| Compound | Space group | Case | Functional | Remark | Result | measured |
|---|---|---|---|---|---|---|
| B1 AgBr | - | - | PBE0@PBE | - | calculated band-gap energy 2.67 eV | band gap 2.7 eV (indirect) |
| orthorhombic ordered Hf0.5Ti0.5Si(010) surface | Pmc21 | slab thickness = 15.4 Å | PBE | - | average distance from each atom to its closest neighbor 2.523 Å; slab thickness between the outermost nuclei 14.46 Å; shortest interatomic contact 2.390 Å | - |
| tetragonal In2GaAlN4 | I-4 | neutral In monovacancy (site 1 of 2), referenced to the elemental phases, 32 atoms per supercell, biaxial ε∥ = +1.5% in (001) | MACE-MPA-0 (machine-learned potential) | - | defect formation energy 5.24 eV | - |
| alpha-cristobalite SiO2(001) surface | - | slab thickness = 10.6 Å | PBE | - | surface energy σ 1.90 J m⁻² | SiO2 (amorphous): mean surface energy 0.259 J/m² (296 K, surface enthalpy, dried precipitated silica gel, heat of solution calorimetry) |
| trigonal HfZr2S6(11-20) surface | P-3m1 | slab thickness = 9.4 Å | r2SCAN | - | surface energy σ -0.16 J m⁻² | - |
| CuS2 | Pa-3 | (001) surface, 11.4 Å film | r2SCAN | - | calculated band-gap energy 0.00 eV | bulk CuS2 (pyrite, Pa-3): band gap 0 eV (a metal, no gap) |
| As2Se2S | - | two-dimensional (2D) nanosheet | r2SCAN | - | electron affinity (EA) 3.68 eV | - |
| In2GaAl2P5 | Cm | neutral In vacancy (site 2 of 2), 30-atom cell, from the pure elements | PBEsol | doubtful | defect formation energy 3.68 eV | - |
| As2Se3 | - | neutral Se-on-As antisite in a sheet, supercell of 30 atoms | PBEsol | - | cell spin magnetic moment 1 μ_B; maximum site-projected spin moment 0.224 μ_B | - |
| orthorhombic Si3GeSn2 | Imm2 | - | PBE | - | softest optical mode frequency at q = 0 (negative if unstable) 58.55 cm-1 | - |
| CdZnGe2O6 | R3 | - | PBE | - | electron effective mass 0.19 m0 | - |
| Sc6GaAlC2 | P4/mmm | neutral Ga interstitial, 30-atom cell | optB88-vdW | - | D(E) averaged from about 0.4 eV below to about 0.4 eV above EF 0.337 states/eV per atom | - |
| monoclinic Hf2S2SeTe | Pm | neutral Te monovacancy, supercell of 24 atoms | rev-vdW-DF2 | - | D(E) averaged from about 0.4 eV below to about 0.4 eV above EF 0.370 states/eV per atom | - |
| orthorhombic GeS | Pnma | sheet, 3 layers | PBE0@PBE | - | electron affinity (EA) 2.96 eV | GeS (Pnma): electron affinity 4.11 eV (photoemission ionisation energy minus band gap) |
| trigonal Cu2CdSnO4 | P312 | neutral O monovacancy (4-fold site), pure-element reservoirs, 24-atom supercell | MACE-MPA-0 (machine-learned potential) | - | defect formation energy 3.49 eV | - |
| tetragonal CuSnO2 | P4mm | two-dimensional (2D) nanosheet, 3-layer stack | LDA | doubtful | WF 4.85 eV | - |
| rhombohedral ordered InTe0.5Se0.5 | R3m | two-dimensional (2D) nanosheet, 3-layer stack | PW91 | doubtful | electron affinity (EA) 4.36 eV | - |
| monoclinic LiAg2 | P2/m | neutral Li monovacancy, supercell of 24 atoms | r2SCAN | - | D(E) averaged from about 0.4 eV below to about 0.4 eV above EF 0.253 states/eV per atom | - |
| orthorhombic MnFeNi(110) surface | Pmmm | slab thickness = 6.0 Å | PBEsol | doubtful | average distance from each atom to its closest neighbor 2.399 Å; slab thickness between the outermost nuclei 4.047 Å; shortest interatomic contact 2.330 Å | - |
| monoclinic BiSbTe3 | P2/m | - | HSE06 | - | calculated minimum direct band gap 0.338 eV | - |
| Sn2GeSTe2 | P3m1 | - | PBEsol | - | elastic constant C33 53.73 GPa; elastic constant C44 38.55 GPa; Voigt-Reuss-Hill Poisson ratio ν_VRH 0.240; isotropic aggregate VP 3.621 km s⁻¹; polycrystalline transverse sound velocity 2.117 km s⁻¹; θD^el 233.6 K | - |
| rhombohedral InTe | R3m | two-dimensional (2D) nanosheet, layer number N = 1 | HSE06@PBE | - | calculated minimum direct band gap 2.281 eV | InTe (P63/mmc): band gap 2.1 eV (film, 1 layer, scanning tunnelling spectroscopy) |
| monoclinic Pd3PtGe2Si2 | Pm | - | PET-MAD-S 1.6 (machine-learned potential) | - | B0 141 GPa | - |
| monoclinic KRb5F6 | C2/m | - | PBEsol | - | enthalpy of formation -2.67 eV/atom | - |
| PdNiIn3 | P3m1 | (11-20) surface, 6.7 Å film | PBE | - | WF 4.12 eV | - |
| zinc-blende InN | - | - | PBE | - | B0 121 GPa | InN (wurtzite, P63mc): bulk modulus 140 GPa (300 K, adiabatic, derived from measured elastic constants) |
| monoclinic ordered GaP0.5As0.5 | C2/m | - | PBEsol | - | calculated minimum direct band gap 0.631 eV | GaP0.5As0.5 (alloy, F-43m): smallest direct gap 2.04 eV (polycrystal, 1e+17 carriers per cm³, 300 K, electroreflectance) |
| half-Heusler DyNiSb(110) surface | - | slab thickness = 4.4 Å | MACE-MPA-0 (machine-learned potential) | - | surface energy σ 1.15 J m⁻² | - |
| trigonal ordered ZnS0.75Se0.25 | P3m1 | neutral Zn monovacancy (site 4 of 4), pure-element reservoirs, 32-atom supercell | PBEsol | doubtful: it includes the strain energy of another functional's geometry | defect formation energy 4.02 eV | - |
| α-NaVO3 | - | - | PBE | - | calculated minimum direct band gap 3.221 eV | band gap 3.1 eV (powder, 295 K, diffuse reflectance) |
| eskolaite (Cr2O3) | - | neutral Li in an interstitial position, supercell size: 40 atoms, chemical potential limit: O-rich | PBEsol | - | defect formation energy -0.20 eV | - |
| trigonal ordered Mg0.75Zn0.25O(11-20) surface | P3m1 | slab thickness = 4.8 Å | rigid-ion Morse (force field) | - | surface energy σ 1.25 J m⁻² | - |